| Formula | Symmetry | Case | Method | Remark | Theoretical smallest direct gap [eV] | experiment |
|---|---|---|---|---|---|---|
| ZrTi3O8 | P2/m | -1% biaxial strain in the (010) plane | HSE06 hybrid DFT | - | 3.621 | - |
| SnC (tin carbide) | P63mc | +3% biaxial strain in the (0001) plane, other dimensions held | HSE06@PBE | - | 1.130 | - |
| Sc3AlN4 | R-3m | - | DFT (PBEsol) | - | 1.423 | - |
| YScGa2N4 | Cm | at 9 GPa | HSE06 hybrid DFT | - | 2.595 | - |
| M'-YTaO4 | P2/c | - | DFT (PBE) | - | 4.484 | YTaO4 (C2/c): optical gap 5.0 eV (single crystal, absorption edge from Tauc plots of polarized transmittance) |
| Cs2CdPbBr6 | P4/mmm | -1.5% biaxial strain in the (100) plane | DFT-LDA | - | 1.491 | - |
| SrPbHf2Se6 | Amm2 | - | PW91 | - | 0.504 | - |
| W2SSe3 | P3m1 | - | r2SCAN meta-GGA | - | 1.429 | - |
| 2H-tungsten diselenide | - | -1.6% uniaxial strain along [1-100] | PBE+D3(BJ) | - | 1.652 | unstrained WSe2 (P63/mmc): smallest direct gap 1.62 eV (300 K, piezoreflectance) |
| La2ScAlO6 | C2/m | - | PBEsol0 | - | 6.212 | - |
| InGaP2 | P3m1 | +2% uniaxial strain along [11-20] | GW (G0W0@PBE) | - | 1.191 | unstrained InGaP2 (alloy, F-43m): band gap 1.9 eV (295 K) |
| WO3 (tungsten(VI) oxide) | Im-3 | +1.8% shear strain between [001] and [110] | DFT (PBE) | - | 0.603 | unstrained WO3 (P21/c): smallest direct gap 3.5 eV (direct optical gap, photoelectrochemical) |
| ScInO3 | R3c | -4.5% biaxial strain in the (0001) plane, other dimensions held | PBE0 | - | 5.552 | - |
| InAl2P3 | P3m1 | at 6 GPa | GW (G0W0@LDA) | - | 2.749 | - |
| Ca3GeS | Imma | -3% uniaxial strain along [010] | DFT (PBEsol) | - | 0.551 | - |
| Ga2AlB3N6 | Amm2 | at 6 GPa | HSE06@PBE | - | 3.601 | - |
| MgCdZn6O8 | Cm | +1% biaxial strain in the (001) plane, other dimensions held | r2SCAN+D3(BJ)-ATM | - | 1.264 | - |
| HgBeS2 | P-6m2 | - | r2SCAN+rVV10+SOC | doubtful: the gap is so narrow that the bands may be crossed or inverted | 0.138 | - |
| Zn3S2Se | Imm2 | -3% biaxial strain in the (010) plane, other dimensions held | PBE0@PBE | - | 3.849 | - |
| SnSiO4 | P2 | +0.8% biaxial strain in the (100) plane | DFT (PBEsol) | - | 2.217 | - |
| HgZnS2 | Cm | +3% uniaxial strain along [010], other dimensions held | SCAN | - | 0.757 | - |
| InGa3Se4 | P3m1 | - | rVV10 | doubtful: the gap is so narrow that the bands may be crossed or inverted | 0.106 | - |
| W3S4Se2 | - | sheet, +2.4% biaxial strain in its plane | DFT (PBEsol) | - | 1.555 | - |
| CaZn2O3 | R3 | at 5 GPa | HSE06@PBE | - | 3.338 | - |
| Y2Al3BN6 | P3m1 | - | PBE0 | - | 3.666 | - |
| Ge2Si5 | Cm | at 2 GPa | HSE06 hybrid DFT | - | 1.258 | - |
| GeSiC2 | P3m1 | on the lattice of SnSiC2 | DFT (PBEsol) | - | 2.692 | - |
| Bi3SbTe6 | Cm | +2% biaxial strain in the (100) plane, other dimensions held | PBE+D3(BJ) | doubtful: the gap is so narrow that the bands may be crossed or inverted | 0.129 | - |
| Be3CdS3Se | R3m | - | r2SCANh | - | 2.003 | - |
| AlB2N3 | Cmcm | - | HSE06@PBE | - | 4.114 | - |
| BaGeF6 (barium hexafluorogermanate) | R-3m | - | DFT-LDA | - | 5.315 | - |
| K2NaSbCl6 | Fm-3m | - | DFT (PBEsol) | - | 3.156 | - |